First-principles data

Formula; Space group; Case; observed; Functional; Remark; Result
HfTi4N5; P63/mmc; -; -; r²SCAN; -; heat of formation -1.91 eV per atom
SnSeS; F-43m; -; SnSeS (alloy, P-3m1): band gap = 1.59 eV (nanostructure, diffuse reflectance); HSE06; -; calculated Eg 1.33 eV
Fe2CoRu; F-43m, No. 216; -; -; r²SCAN; -; "ρ 9.10 g/cc; cohesive energy of the solid 5.07 eV per atom; DOS(EF) 0.50 per eV per atom"
La5CSb3(10-11); P6_3/mcm, No. 193; -; -; r²SCAN; -; surface energy γ 0.88 J/m²
titanium diphosphide (TiP2); Pnma, No. 62; -; -; r²SCAN; -; V/N 14.2 Å³ per atom
Na6LaSb3; R-3m, No. 166; -; -; r²SCAN; -; K0 32 GPa
samarium oxide bromide (SmOBr); P4/nmm, No. 129; -; -; r²SCAN; 4f levels left out; calculated Eg 5.01 eV
Sc4Hf4Ge7Se21; P3; -; -; r2SCAN+D4; -; net spin moment 0.00 μB/atom
Sm12ScPd11AgSn11; Amm2, No. 38; -; -; r²SCAN; -; heat of formation -0.92 eV per atom
VNi; Pmm2, No. 25; -; -; r²SCAN; -; "shear modulus μ 63 GPa; modulus of elasticity 170 GPa"
cadmium oxyorthosilicate (Cd3SiO5); P4_2/mcm, No. 132; (100) surface plane; -; r²SCAN; -; surface energy γ 0.89 J/m²
Sc5N7; P4/mmm, No. 123; -; -; r²SCAN; -; "ρ 3.60 g/cc; energy above the lowest-energy combination of other phases 110 meV atom⁻¹; cohesive energy of the solid 6.18 eV per atom; DOS(EF) 0.02 per eV per atom"
Mg15Si(0001); P-6m2, No. 187; -; -; r²SCAN; on the Mg3Si side of (0001), next to Mg and Si; "r2SCAN H2(g) dissociative chemisorption barrier 0.66 eV; DFT-r2SCAN energy of side-by-side H2 dissociation products -0.13 eV; energy of the H2 dissociation transition state with the r2SCAN functional 0.66 eV"
MgNi4Zn5Ge2; Imma; -; -; r2SCAN+rVV10; -; net spin moment 0.00 μB/atom
CoPt3Al4(110); Im-3m, No. 229; -; -; r²SCAN; -; surface energy γ 1.33 J/m²
Ca3ScAlSiS8; Pc, No. 7; -; -; r²SCAN; -; "shear modulus μ 23 GPa; modulus of elasticity 60 GPa"
Sr2Ni2GeP(010); P2_1, No. 4; spin polarisation off; -; r²SCAN; -; surface energy γ 1.03 J/m²
AgAuAl2O4; P-6m2; N on O's site; -; r2SCAN, against HSE06's band edges; -; "EA − EV of the dopant 0.18 eV; depth ΔE of the deepest defect level from the closer of Ec and Ev 0.18 eV"
Ag3In2(PO4)3; Ia-3d, No. 230; -; -; HSE06; -; heat of formation -1.70 eV per atom
Ta7MoSi16; P222, No. 16; -; -; r²SCAN; -; V/N 14.4 Å³ per atom
FeB4O7; Fdd2, No. 43; -; -; r2SCAN+U; -; "shear modulus μ 141 GPa; modulus of elasticity 352 GPa"
AgAlTeSe; I212121; -; -; r2SCAN+rVV10; -; "ρ 5.22 g/cc; energy above the lowest-energy combination of other phases 27 meV atom⁻¹; cohesive energy of the solid 3.57 eV per atom"
Cs3HI2; Amm2, No. 38; -; -; r2SCAN+rVV10; -; "ρ 4.25 g/cc; energy above the lowest-energy combination of other phases 45 meV atom⁻¹; cohesive energy of the solid 2.51 eV per atom"
YNi4B; P6/mmm; no spin; YNi4B (P6/mmm): band gap = 0 eV (a metal, no gap); r²SCAN; -; calculated Eg 0.00 eV
CsHf2Te4(001); P2/m, No. 10; -; -; r2SCAN+rVV10; -; workfunction 0.73 eV
Cs2(SH)(SeH); P4_2/m, No. 84; -; -; r2SCAN+rVV10; -; V/N 26.4 Å³ per atom
Ta11WB6; Cm, No. 8; -; -; r²SCAN; -; heat of formation -0.57 eV per atom
Cs2Sr3Ti4O11F2(100); Amm2, No. 38; -; -; r2SCAN+rVV10; -; surface energy γ 0.18 J/m²
CaY2Be2Si2O10; P2_1/c, No. 14; -; -; r²SCAN; -; "shear modulus μ 89 GPa; modulus of elasticity 221 GPa"
Tl2WO6; P4_2/mnm, No. 136; -; -; r²SCAN; -; net spin moment 0.00 μB/atom
MnFeAl2; I4/mmm, No. 139; -; MnFeAl2 (alloy, Pm-3m): saturation moment per atom = 0.44 μB (2 K, SQUID); r²SCAN; -; "maximum local magnetic moment 3.24 Bohr magnetons; μ0M 0.00 T; magnitude of the spin polarisation P at the Fermi energy 0.00 %; energy change from FM to the most stable non-FM ordering -30.3 meV per magnetic atom"
AuZn16Sn8Si8P31; P1; -; -; r²SCAN; -; calculated Eg 0.64 eV